| Compound | Space group | Case | Method | Remark | Result | lab value |
|---|---|---|---|---|---|---|
| HgSeWO6 | No. 113 | - | rev-vdW-DF2 | - | conduction-band effective mass 1.12 m_0 | - |
| TaW2Mo2C5 | No. 187 | - | rSCAN | - | electronic density of states near the Fermi level (within about 0.4 eV) 0.290 states/eV per atom; energy relative to the P3m1 ordering with 7% unlike pairs 0.000 meV per atom | - |
| MAX-phase Mo2GaC | - | ε_biax = +1.5% in the (0001) plane, all other strains zero | WC | - | electronic density of states near the Fermi level (within about 0.2 eV) 0.592 states/eV per atom | - |
| hexagonal close-packed nickel | - | - | GGA-PBE | - | magnetic moment 0.6 μB/atom | Ni (fcc, Fm-3m): saturation moment per atom 0.61 μB (0 K) |
| SiTi | No. 225 | ε_biax = -1.5% in the (001) plane, all other strains zero | PET-MAD-S 1.6 (machine-learned potential) | without LO-TO splitting | highest optical phonon frequency at Γ 450 cm⁻¹ | - |
| Sr2OTe | No. 166 | - | GGA-PBE | - | volume per atom 27 A^3/atom | - |
| TlSbO3 | R-3 | - | GGA-PBE | doubtful | volume per atom 21 A^3/atom | TlSbO3 (P6322): volume 17.40 Å³/atom (diffraction) |
| HfTa2C3 | No. 164 | under uniaxial strain of -1.5% in the [1-100] direction, other dimensions fixed | GGA-PBE | - | theoretical band gap E_g 0.0 eV | - |
| Cs2LiSbI6 | No. 225 | ε_biax = +1.5% in the (001) plane, all other strains zero | GGA-PBEsol | without LO-TO splitting | highest optical phonon frequency at Γ 207 cm⁻¹ | - |
| OsGe | P213 | +1.6% biaxial strain in the (111) plane | HSE06@PBE | - | theoretical band gap E_g 0.8 eV | - |
| ordered TiVS3.5Se0.5 | No. 6 | - | optB88-vdW | doubtful: it includes the strain energy of another functional's geometry | ΔH_f -1.2 eV atom⁻¹ | - |
| ordered Mg0.5Cd0.5Ga2O4 | No. 216 | (001)-plane biaxial strain: -1% | GFN1-xTB (tight binding) | - | energy difference ΔE with respect to the unstrained lattice 0.609 meV per atom; avg. in-plane stress (+ = tension) -0.859 GPa | - |
| Cd2ZnTe3 | No. 44 | +0.75% uniaxial strain parallel to [001] | GGA-PBEsol | - | energy difference ΔE with respect to the unstrained lattice 0.165 meV per atom; axial stress under uniaxial loading (tensile positive) 0.225 GPa | - |
| InGaP2 | Amm2 | - | MS2 | doubtful: it includes the strain energy of another functional's geometry | ΔH_f -0.3 eV atom⁻¹ | - |
| CsCl-type ScAl | - | (001)-plane biaxial strain: -1% | MACE-MPA-0 (machine-learned potential) | without LO-TO splitting | highest optical phonon frequency at Γ 283 cm⁻¹ | - |
| CsCl-type MgAu | - | - | GGA-PBE | - | volume per atom 18 A^3/atom | volume 17.31 Å³/atom (diffraction) |